First-principles data

Within DFT (r2SCAN), ZrMo2SiC4 (space group P3m1) (-0.5% biaxial strain in the (11-20) plane) is found to have a volume per atom of 12.8 Å^3/atom.

BaPdF5 (space group Immm) (+1% biaxial strain in the (001) plane) was studied in DFT-PBEsol, where its volume per atom equals 19.1 Å^3/atom.

Within DFT (r2SCAN), MnPd8 (space group I4/mmm) (spins alternating (001) planes) is found to have a volume per atom of 14.9 Å^3/atom.

manganese diboride (space group P6/mmm) was studied in optB88-vdW, where its volume per atom equals 7.7 Å^3/atom. Experimentally, it has a volume of 7.93 Å³/atom (diffraction).

Within hybrid DFT (HSE06), Hf3Rh5 (space group Pbam) is found to have a volume per atom of 16.1 Å^3/atom. In experiments on it, the volume is 15.90 Å³/atom (diffraction).

Ge2HfNi2Si2Zr3 (space group Cm) was studied in DFT (r2SCAN), where its volume per atom equals 16.2 Å^3/atom.

AgAu7CuSn2 (space group Cm) (-0.75% uniaxial strain along [100]) was studied in hybrid DFT (HSE06), where its volume per atom equals 18.8 Å^3/atom.

Within PET-OMat-S (machine-learned potential), AlCr (space group Fd-3m) (+3% biaxial strain in the (110) plane) is found to have a volume per atom of 13.5 Å^3/atom.

Within rMS-RPBEl, Mn3N (space group P6322) (remark: doubtful) is found to have a volume per atom of 11.3 Å^3/atom.

Within PET-MAD-S 1.6 (machine-learned potential), GeSiCSn (space group I212121) is found to have a volume per atom of 17.9 Å^3/atom.

Within PET-MAD-S 1.6 (machine-learned potential), F6InTl (space group R-3) is found to have a volume per atom of 15.0 Å^3/atom.

Within DFT-PBEsol, α-zinc phosphide (-1.2% uniaxial strain along [001]) is found to have a volume per atom of 17.8 Å^3/atom. In the lab, unstrained Zn3P2 (P42/nmc) shows a volume of 18.59 Å³/atom (diffraction).

Within HSE06+D3, PtS6Sn2 (space group C2/m) (-1.5% biaxial strain in the (001) plane) is found to have a volume per atom of 21.6 Å^3/atom.

Within DFT (r2SCAN), Ni2PdIn4 (space group R-3m) is found to have a volume per atom of 19.2 Å^3/atom.

FeRe5 (space group Cmmm) was studied in DFT-PBEsol, where its volume per atom equals 13.9 Å^3/atom.

Within MACE-MPA-0 (machine-learned potential), V7Cu (space group I4/mmm) is found to have a volume per atom of 13.1 Å^3/atom.

Hg4S2SeTe (space group P-4m2) was studied in revTPSS, where its volume per atom equals 29.6 Å^3/atom.

S2Sc6Zn (space group P-62m) was studied in DFT (r2SCAN), where its volume per atom equals 19.1 Å^3/atom.

GdPtPO (space group P4/nmm) was studied in DFT-PBEsol, where its volume per atom equals 16.0 Å^3/atom.

Co3CuMoTa (space group R3m) was studied in DFT (r2SCAN), where its volume per atom equals 12.8 Å^3/atom.

C4Ge3Si5Sn2 (space group R3m) (at 0.5 GPa) was studied in r2SCAN+rVV10, where its volume per atom equals 16.4 Å^3/atom.

Within hybrid DFT (HSE06), SrLi2Ni (space group Cmcm) is found to have a volume per atom of 22.6 Å^3/atom.

HfS3SeZr (space group Pm) was studied in HSE06+D3(BJ), where its volume per atom equals 21.8 Å^3/atom.

Within DFT-PBEsol, Co5NbRuW (space group Pmm2) is found to have a volume per atom of 11.8 Å^3/atom.

Al2GaIn5N2P6 (space group Cm) was studied in GFN1-xTB (tight binding), where its volume per atom equals 22.2 Å^3/atom.

Ru8Si (space group I4/mmm) was studied in hybrid DFT (HSE06), where its volume per atom equals 13.2 Å^3/atom.

NY5 (space group R-3m) was studied in DFT (r2SCAN), where its volume per atom equals 26.9 Å^3/atom.

AuInGeSe2S2 (space group C2) (-0.8% uniaxial strain along [100]) was studied in DFT (r2SCAN), where its volume per atom equals 24.6 Å^3/atom.

AlGa2Hf6N3 (space group C2/m) was studied in hybrid DFT (HSE06), where its volume per atom equals 15.5 Å^3/atom.

Within DFT-PBEsol, Ba3Mn2S6 (space group I4/mmm) (spins ferromagnetic) is found to have a volume per atom of 24.1 Å^3/atom.

Cu2Se3Si (space group P21/c) was studied in hybrid DFT (HSE06), where its volume per atom equals 21.1 Å^3/atom.

PbPd6Bi (space group P4/mmm) was studied in rMS-RPBEl, where its volume per atom equals 16.9 Å^3/atom.